Crystal; Symmetry; System; Method; Remark; Top optical phonon [cm-1]; measured
Hg2Cd3S4Se; R3m; -; PET-OMat-S (machine-learned potential); without LO-TO splitting; 274; -
cubic GaZnRhMg; #216; -; PET-OMAD-S (machine-learned potential); without LO-TO splitting; 294; -
rhombohedral RhLa2Te; #166; -; DFT-PBEsol; without LO-TO splitting; 144; -
tetragonal SnHgCuAgTe4; #82; -; DFT (LDA); without LO-TO splitting; 185; -
monoclinic NbBiO4; #15; (001) plane strained biaxially by +1%; DFT-HSE06; without LO-TO splitting; 788; unstrained NbBiO4 (Pnna): highest zone-centre phonon = 894 cm⁻¹ (powder, Raman scattering at room temperature)
rhombohedral KIO3; -; -; DFT-r2SCAN; without LO-TO splitting; 746; -
tetragonal PbSe2; #140; at p = 1.5 GPa; MACE-MPA-0 (machine-learned potential); without LO-TO splitting; 210; -
trigonal Al2Ga3BAs6; #156; -; PET-OMAD-S (machine-learned potential); without LO-TO splitting; 620; -
Ni6AlSi; P4/mmm; -; DFT-PBEsol; without LO-TO splitting; 342; -
ullmannite-type BiIrS; -; -; DFT-r2SCAN; without LO-TO splitting; 329; highest zone-centre phonon = 328.8 cm⁻¹ (single crystal, 295 K, Raman)
rhombohedral ordered In0.5Al0.5P0.75As0.25; #160; -; GFN1-xTB (tight binding); without LO-TO splitting; 389; -
cubic Ir3Nb; #221; uniaxial strain ε = +3% along [111]; DFT-HSE06; without LO-TO splitting; 193; -
monoclinic SnCdCu2STe3; #8; at p = 1.5 GPa; DFT-PBEsol; without LO-TO splitting; 300; -
orthorhombic BiLi4Cs2Sb; #25; -; r2SCAN+D4; without LO-TO splitting; 392; -
trigonal SnGa2Ni2; #164; (0001) plane strained biaxially by -3%; CHGNet 0.3.0 (machine-learned potential); without LO-TO splitting; 186; -
trigonal Al2Ga4PSb5; #156; -; MACE-MPA-0 (machine-learned potential); without LO-TO splitting; 329; -